DFT results

With PBE+SOC, we obtain for a two-dimensional (2D) nanosheet of MoReS2Se2 (+1.5% biaxial strain in its plane) a mean density of states in a window of roughly ±0.2 eV centred on EF of 0.581 states/eV per atom.
With RPBE, we obtain for orthorhombic CCo2S (space group Pmn21) (on the lattice of Co2CSe) a mean density of states in a window of roughly ±0.2 eV centred on EF of 0.797 states/eV per atom.
Calculations on rhombohedral Al2InO6Sc (space group R3) (+1% biaxial strain in the (11-20) plane) with hybrid DFT (HSE06) yield a theoretical smallest valence-to-conduction band gap at the same k-point of 5.261 eV.
Calculations on tetragonal cuprous aluminate (space group P4/mmm) with PBE+D3(BJ) (remark: doubtful) yield a mean density of states in a window of roughly ±0.2 eV centred on EF of 0.263 states/eV per atom.
With SCC-DFTB (tight binding), we obtain for R8 silicon (-1% biaxial strain in the (0001) plane) a lowest zone-center optical phonon frequency (negative if imaginary) of 129.2 1/cm.
With rVV10, we obtain for hexagonal BInP2 (space group P-6m2) (remark: doubtful: the cell is unstable against strain in DFT) an elastic stiffness constant C11 of 103.7 GPa, an elastic stiffness constant C12 of 144.5 GPa, an elastic stiffness constant C13 of 6.62 GPa, an elastic stiffness constant C33 of 18.02 GPa and an elastic stiffness constant C44 of 2.41 GPa.
Calculations on tetragonal Ga3HfNi12 (space group P4/mmm) with DFT (PBE) yield an atomic volume of 11.8 Å³/atom.
With DFT (PBEsol), we obtain for monoclinic Au3InSn (space group P2/m) a D_calc of 12.91 g/cm3, an average nearest-neighbor distance of 2.766 Å, a cell length a of 5.771 Å, a length of lattice vector b of 4.736 Å, a unit cell dimension c of 7.761 Å and a β angle of the conventional unit cell of 91.92 deg.
Calculations on orthorhombic BST50 (space group Imm2) with SevenNet-0 (machine-learned potential) yield an atomic volume of 13.0 Å³/atom.
Calculations on monoclinic Ga4SSeTe2 (space group Cm) with HSE06@PBE yield a theoretical band gap Eg of 1.06 eV.
Calculations on tetragonal GeO5W (space group I4mm) (at 20 GPa) with MACE-MPA-0 (machine-learned potential) yield an atomic volume of 14.4 Å³/atom.
Calculations on tetragonal zinc sulphate (space group I-4) with MACE-MPA-0 (machine-learned potential) yield an atomic volume of 16.2 Å³/atom. Measurements on ZnSO4 (Pnma) find a volume of 11.48 Å³/atom (diffraction).
With DFT (PBE), we obtain for trigonal CdHgSeTe (space group P3m1) a bulk modulus B of 38 GPa.
With DFT (PBE), we obtain for triclinic Cl4P4W6Y (space group P-1) an atomic volume of 18.8 Å³/atom.
Calculations on monoclinic AlInN8Sc6 (space group P2/m) (+1% uniaxial strain along [010]) with DFT (PBE) yield a longest center-to-vertex distance in the In coordination polyhedron of 2.306 Å and a mean ε_trans of -0.198 %.
With r2SCAN+rVV10, we obtain for cubic AgAlMnPt (space group F-43m) a mean density of states in a window of roughly ±0.2 eV centred on EF of 0.354 states/eV per atom, an avg. Fermi velocity vF of 8.574 10⁵ m/s, an electron spin polarization in an energy window around EF of -17.33 % and a largest local magnetic moment (spin contribution) of 4.001 μB.